Simulation summary

At the GGA-PBEsol level, Ru₇Rh₂Pt₅ (space group P3m1) (+2.4% biaxial strain in the (10-10) plane) shows a volume of 14 Å³/atom. At the GGA-PBE level, Cs4CrPtF12 (space group R-3m) shows a net magnetic moment of 0.1 μB/atom. At the GGA-PBE level, La2RuVO6 (space group P4/mmm) (at 7.5 GPa) (remark: doubtful) shows a net magnetic moment of 0.1 μB/atom. At the PET-OMat-S (machine-learned potential) level, PdCrO2 (space group C2/m) (+1% biaxial strain in the (001) plane) (remark: doubtful) shows a volume of 12 Å³/atom. At the GGA-PBE level, W4Se7Te (space group P3m1) (-1.5% biaxial strain in the (0001) plane) shows a theoretical smallest direct gap of 1.269 eV. According to GGA-PBEsol, Zn₆S₂Se₃Te (space group P3m1) has a volume of 22 Å³/atom. At the GGA-PBEsol level, MgCdF₄ (space group Cmmm) (-1.5% biaxial strain in the (010) plane) shows a longest distance from Mg to its first shell of neighbours of 2.039 Å and a strain normal to the (010) plane of 0.644 %. At the revPBE level, MgFeTe₂ (space group P4̄m2) (remark: not the ground state) shows an elastic constant C12 of 20.48 GPa, an elastic constant C13 of 32.68 GPa, an elastic constant C33 of 48.77 GPa, an elastic constant C44 of 18.35 GPa, a largest spin moment on one atom of 3.576 μB and a Poisson's ratio (Hill average) of 0.343. At the GGA-PBE level, HfC (space group P6₃mc) (-1.5% biaxial strain in the (0001) plane, other dimensions held) (remark: doubtful) shows a static dielectric constant of 21. At the r2SCAN+D3(BJ) level, CO2 (space group P6222) shows a mean electron effective mass of 1.22 m_e. At the WC level, CuSbTe₂ (space group R3̄m) shows a volume of 25 Å³/atom. According to EAM (force field), TaCo₂ (space group Fd3̄m) (+1% biaxial strain in the (111) plane, other dimensions held) has an energy relative to the unstrained cell of 3.471 meV/atom and a mean in-plane stress, positive in tension of 4.171 GPa. At the GGA-PBEsol level, AlCo2 (space group Fd-3m) shows a density of states within about 0.2 eV of the Fermi level of 1.303 states/eV per atom, a spin polarisation near the Fermi level of -50.36 % and a largest spin moment on one atom of 1.175 μB. According to rev-vdW-DF2, tetragonal BaTiO3 (space group P4mm) (+1.8% shear strain between [110] and [001]) (remark: doubtful: the cells may differ in a second way, such as a distortion that only some of them made, so their differences needn't come from the stated change) has an energy relative to the unstrained cell of -0.455 meV/atom and a shear stress of 1.409 GPa. At the GGA-PBE level, vacancy-ordered double perovskite Cs₂HfCl₆ shows a density of 3.529 g/cm³, a mean distance to the nearest neighbour of 2.761 Å, a lattice constant a of 10.73 Å and a mean distance from the Hf site to its 6 nearest neighbours of 2.464 Å. Measurements on it find a density of 3.9 g/cm³ (single crystal) and a = 10.299 Å (12 K, powder X-ray diffraction). According to HSE06 hybrid DFT, alumotantite (AlTaO₄) (+0.5% biaxial strain in the (001) plane) has a theoretical smallest direct gap of 4.952 eV.